tetragonal CoNi2Pd intermetallic in P4/mmm (-1% (001) biaxial strain) was studied in DFT-PBEsol, where its lattice parameter along the a axis equals 2.537 angstrom, its cell length c equals 7.107 angstrom, its density ρ equals 10.26 g/cm³, its average nearest-neighbour interatomic distance equals 2.457 angstrom, its shortest bond length from Co to its first coordination sphere equals 2.430 angstrom and its distance from Co to its farthest first-shell neighbor equals 2.537 angstrom.
CO2-III in Cmce (+2.4% uniaxial strain along [100]) was studied in HSE06+D3, where its lattice parameter along the a axis equals 5.716 angstrom, its cell length c equals 6.544 angstrom, its density ρ equals 1.581 g/cm³, its average nearest-neighbour interatomic distance equals 1.162 angstrom, its shortest bond length from C to its first coordination sphere equals 1.162 angstrom and its distance from C to its farthest first-shell neighbor equals 1.162 angstrom. In experiments on unstrained CO2 (solid, Pa-3), the density is 1.6 g/cm³ (solid CO2, low temperature).
Ge7SiC8 in R3m (at 0.5 GPa) was studied in r2SCAN+rVV10, where its lattice parameter along the a axis equals 2.974 angstrom, its cell length c equals 76.68 angstrom, its density ρ equals 5.365 g/cm³, its average nearest-neighbour interatomic distance equals 1.911 angstrom, its shortest bond length from Ge to its first coordination sphere equals 1.880 angstrom and its distance from Ge to its farthest first-shell neighbor equals 2.974 angstrom.
Within DFT-r2SCAN, tetragonal Pb2SnS2Te in I4/mmm is found to have a lattice parameter along the a axis of 4.328 angstrom, a cell length c of 18.29 angstrom, a density ρ of 7.026 g/cm³ and an average nearest-neighbour interatomic distance of 2.991 angstrom.
Within DFT-r2SCAN, monoclinic Si8Ge3C3Sn2 in Pm (P = 3 GPa) is found to have a lattice parameter along the a axis of 6.395 angstrom, a unit cell dimension b of 3.620 angstrom, a cell length c of 12.21 angstrom, a density ρ of 4.266 g/cm³, an average nearest-neighbour interatomic distance of 2.125 angstrom and a shortest bond length from Sn to its first coordination sphere of 2.186 angstrom.
rhombohedral lanthanum yttrium hafnium oxide LaY3Hf4O14 in R-3m was studied in DFT-HSE06, where its lattice parameter along the a axis equals 7.425 angstrom, its cell length c equals 18.18 angstrom, its density ρ equals 7.710 g/cm³, its average nearest-neighbour interatomic distance equals 2.116 angstrom, its shortest bond length from Y to its first coordination sphere equals 2.240 angstrom and its distance from Y to its farthest first-shell neighbor equals 2.538 angstrom.
Within DFT-r2SCAN, ScGeNO2 in Imma is found to have a lattice parameter along the a axis of 5.203 angstrom, a unit cell dimension b of 7.365 angstrom, a cell length c of 5.246 angstrom, a density ρ of 5.405 g/cm³ and an average nearest-neighbour interatomic distance of 1.955 angstrom.
Within r2SCAN+D3(BJ), triclinic C4H6O2S2 in P-1 (remark: doubtful: two programs disagree under rVV10) is found to have a lattice parameter along the a axis of 5.201 angstrom. When it is measured, a = 5.291, b = 5.784, c = 10.625 Å (single crystal, 153 K, single-crystal X-ray diffraction, on the paper's own axes).
Within DFT-PBEsol, monoclinic rubidium iron selenide RbFeSe2 in C2/c is found to have a lattice parameter along the a axis of 7.383 angstrom, a unit cell dimension b of 11.87 angstrom, a cell length c of 5.451 angstrom, a density ρ of 4.479 g/cm³, an average nearest-neighbour interatomic distance of 2.598 angstrom and a conventional unit-cell parameter β of 111.7 degrees. When it is measured, a = 7.476, b = 12.1, c = 5.666 Å (295 K, powder X-ray diffraction, on the paper's own axes).
Within DFT-HSE06, cubic perovskite LaGaO3 is found to have a lattice parameter along the a axis of 3.873 angstrom, a density ρ of 7.333 g/cm³ and an average nearest-neighbour interatomic distance of 2.097 angstrom. Experimentally, LaGaO3 (perovskite, Pnma) has a density of 7.208 g/cm³ (from unit-cell volume).
rhombohedral radium molybdenum fluoride RaMoF6 in R-3m (+1% (11-20) biaxial strain) was studied in DFT-r2SCAN, where its lattice parameter along the a axis equals 7.689 angstrom, its cell length c equals 7.527 angstrom, its density ρ equals 5.688 g/cm³, its average nearest-neighbour interatomic distance equals 2.071 angstrom, its shortest bond length from F to its first coordination sphere equals 1.944 angstrom and its distance from F to its farthest first-shell neighbor equals 1.977 angstrom.
Within r2SCAN+D3(BJ), trigonal TaW3S5Te3 in P3m1 is found to have a lattice parameter along the a axis of 3.339 angstrom, a cell length c of 25.94 angstrom, a density ρ of 8.457 g/cm³ and an average nearest-neighbour interatomic distance of 2.506 angstrom.
trigonal Sn4GeS4Se6 in P3m1 (+3.6% axial strain in the [0001] direction) was studied in HSE06+D3, where its lattice parameter along the a axis equals 3.696 angstrom, its cell length c equals 32.20 angstrom, its density ρ equals 5.011 g/cm³, its average nearest-neighbour interatomic distance equals 2.602 angstrom, its shortest bond length from Se to its first coordination sphere equals 2.570 angstrom and its distance from Se to its farthest first-shell neighbor equals 2.670 angstrom.
InF3 in R-3c (-2% biaxial strain in the (0001) plane) was studied in DFT-r2SCAN (remark: doubtful: the pseudopotential, basis or grid may have caused an error), where its lattice parameter along the a axis equals 5.141 angstrom, its cell length c equals 14.91 angstrom and its density ρ equals 5.014 g/cm³. Experimentally, unstrained InF3 (R-3c) has a = 5.41, c = 14.377 Å (diffraction) and a density of 4.4 g/cm³.
cubic barium indium oxide Ba3InO in Pm-3m was studied in DFT-r2SCAN, where its lattice parameter along the a axis equals 5.501 angstrom, its density ρ equals 5.414 g/cm³ and its average nearest-neighbour interatomic distance equals 2.978 angstrom.
Within DFT-HSE06, Zn2SiO4 phase II is found to have a lattice parameter along the a axis of 7.045 angstrom, a cell length c of 6.479 angstrom, a density ρ of 4.603 g/cm³ and an average nearest-neighbour interatomic distance of 1.733 angstrom. Measurements on Zn2SiO4 (I-42d) find a = 7.007, c = 6.464 Å (diffraction structure refinement). Measurements on Zn2SiO4 (willemite, R-3) find a density of 4 g/cm³.